When AlNaGe (P4/nmm) is calculated with r²SCAN, the mass density is 3.22 g/cm^3, the formation energy ΔEcp relative to the most competing phases is -120 meV per atom, the atomisation energy per atom is 3.11 eV/atom and the density of states at the Fermi energy is 0.10 per eV per atom.
Experimentally, Cd2BaAs2 (P-3m1) has a band gap of 0.73 eV (powder, photoluminescence). We ran HSE06 on CaAl2Si2-type Cd2BaAs2 and found that its calculated band gap is 0.98 eV.